Calculated properties

## FeRhSe2 (P-4m2)
r2SCAN + spin-orbit coupling results
Fe orbital magnetic moment (spin quantization axis along a): 0.065 Bohr magnetons
mL(Fe) with spins along the c direction: 0.031 Bohr magnetons

## Ag2HgOCl2 (Cmc21)
r²SCAN results
electric field gradient (EFG) Vzz at mercury nuclei: -59.9 ×10²¹ V/m²
mercury electric field gradient (EFG) asymmetry parameter: 0.03
Hg quadrupolar coupling constant CQ (absolute value): 561 MHz
max. NQR freq. (Hg): 280 MHz

## DyNbO4 (I41/a), tungsten on the niobium site (WNb), under the most favorable growth conditions for the defect
r2SCAN with HSE06 band edges results
defect formation energy with EF halfway between the VBM and CBM: -0.95 eV

## LaOBr (P4/nmm), geometry: r2SCAN
G0W0 and the Bethe-Salpeter equation, for the lowest exciton, which may be dark or indirect results
calculated optical (excitonic) gap: 5.80 eV
experiment: band gap 5.35 eV (powder, diffuse reflectance)

## Bi12GeO20(100) with a TaAs(001) overlayer
r2SCAN+rVV10 results
dipole potential step across the interface: -0.05 eV

## KRhF6 (R-3)
r2SCAN + spin-orbit coupling results
magnetocrystalline anisotropy K: 0.96 MJ/m³
magnetic anisotropy ΔE: 0.68 meV per magnetic atom

## Ba2RhAu (Amm2), 197Au Mössbauer spectroscopy
r²SCAN results
quadrupolar splitting for Au: 3.28 mm/s
electric field gradient (EFG) Vzz at gold nuclei: 27.6 ×10²¹ V/m²
gold electric field gradient (EFG) asymmetry parameter: 0.87

## Zn2MnF6 (R3)
r2SCAN + spin-orbit coupling results
mL(Mn) with spins along the c direction: 0.002 Bohr magnetons
Mn orbital magnetic moment (spin quantization axis along a): 0.002 Bohr magnetons